Simulation summary

Calculations on Mg2RhCu3 (space group R-3m) (pH: 7) with a Pourbaix diagram (r2SCAN, with tabulated energies of ions and oxides) yield a Gibbs free energy relative to the stable Pourbaix phases at −1 V and pH 7 of 0.940 eV/atom, a proportion of atoms other than O and H forming aqueous or gaseous species at −1 V and pH 7 of 0.00 % and a volume ratio of oxygen-containing solid products to the parent phase at pH 7 and −1 V of 0.00.